| compound | symmetry | case | measured | method | remark | result |
|---|---|---|---|---|---|---|
| AgScSe2 | P-3m1 | +2.25% biaxial (10-10) strain at constant perpendicular cell length | - | DFT (PBEsol) | doubtful | electron effective mass m* 0.46 mₑ |
| NiAs-type NbS | - | ε_[1-100] = -1.5%, uniaxial | unstrained NbS (P63/mmc): volume 15.42 Å³/atom (diffraction) | r2SCAN meta-GGA | - | volume per atom 15.5 Å³/atom |
| C14H24N2NiO15P4 | C2/c | - | - | r²SCAN+rVV10 | - | magnetic moment per atom 0.03 μB/atom |
| NiPtRh | P3m1 | - | - | AM05 | - | density of electronic states g(E) within roughly 0.2 eV on either side of the Fermi level 1.642 states/eV per atom; spin polarisation in the vicinity of the Fermi level -28.32 %; highest spin moment of any atom 0.884 Bohr magnetons |
| AlNiPdTi | P-6m2 | biaxially strained by +2% in the (10-10) plane | - | r2SCAN meta-GGA | - | computed band gap 0.00 eV |
| CLi2P2 | I4/mmm | - | - | MACE-MPA-0 (machine-learned potential) | doubtful: it relaxed to a cell whose proportions differ from the given one's by over 8% | formation enthalpy 0.00 eV/atom |
| PdSi4Ti2Zr | Pm | +2.4% biaxial (010) strain at constant perpendicular cell length | - | DFT (PBEsol) | - | density of electronic states g(E) within roughly 0.2 eV on either side of the Fermi level 0.464 states/eV per atom; E_strain 16.22 meV atom⁻¹; average in-plane normal stress (+ tensile, − compressive) 6.879 GPa |
| BrF2I3Na2 | I4mm | - | - | HISS | - | computed smallest direct gap 2.637 eV; harmonic average of the effective mass of holes over crystal directions 0.959 mₑ |
| CrSn3 | I4/mmm | - | - | HSE06 hybrid DFT | - | density of electronic states g(E) within roughly 0.2 eV on either side of the Fermi level 0.408 states/eV per atom; spin polarisation in the vicinity of the Fermi level -2.39 %; highest spin moment of any atom 4.448 Bohr magnetons |
| BaHg4Sr2 | Immm | biaxially strained by -3% in the (001) plane | - | PET-OMat-S (machine-learned potential) | - | E_strain 7.646 meV atom⁻¹; average in-plane normal stress (+ tensile, − compressive) -1.238 GPa |
| Fe4SSb4Se3 | P1 | external pressure of 5 GPa | - | DFT (PBEsol) | - | electron effective mass m* 0.83 mₑ |
| CdMgSn2Te4 | P2/m | - | - | HSE06 hybrid DFT | - | computed band gap 0.00 eV |
| N | R-3c | shear strain of +3.6% between the [1-100] and [11-20] directions | - | rev-vdW-DF2 | - | average nearest-neighbor distance ⟨dNN⟩ 1.111 Å; shortest N–neighbor distance in the first coordination shell 1.111 Å; longest N–X distance (X = first-shell neighbor) 1.111 Å |
| C18H10Cl2 | P-1 | at 6 GPa | - | HSE06+D3(BJ) | doubtful: the cell isn't fully relaxed | computed band gap 1.26 eV |
| K8NaLi3Sb4 | Imm2 | - | - | r2SCAN meta-GGA | - | computed band gap 0.96 eV |
| In5LiS4Se4 | P-42m | - | - | OFR2 | - | formation enthalpy -0.74 eV/atom |
| Mo5Nb6Ti | Immm | - | - | SOGGA11 | - | volume per atom 16.6 Å³/atom |
| MgPt6Ta | P4/mmm | - | - | EAM (force field) | - | bulk modulus B 182 GPa |
| GeNiSiTi | Pmn2_1 | - | - | r2SCAN meta-GGA | - | volume per atom 13.6 Å³/atom |
| CoGa4IrSc2 | Amm2 | biaxially strained by +2% in the (001) plane | - | SevenNet-0 (machine-learned potential) | - | volume per atom 16.6 Å³/atom |
| FeLiSe2 | R-3m | - | - | DFT (PBEsol) | - | volume per atom 16.4 Å³/atom |
| B2 InRh | - | - | volume 16.32 Å³/atom (diffraction) | DFT (PBEsol) | - | volume per atom 16.2 Å³/atom |
| NSn2Zn | P6_3/mmc | in the Ti2ZnN lattice | - | PET-OMat-S (machine-learned potential) | - | bulk modulus B 273 GPa |
| Ag6CoNi | Cmmm | - | - | DFT (PBEsol) | doubtful | spin polarisation in the vicinity of the Fermi level -33.61 % |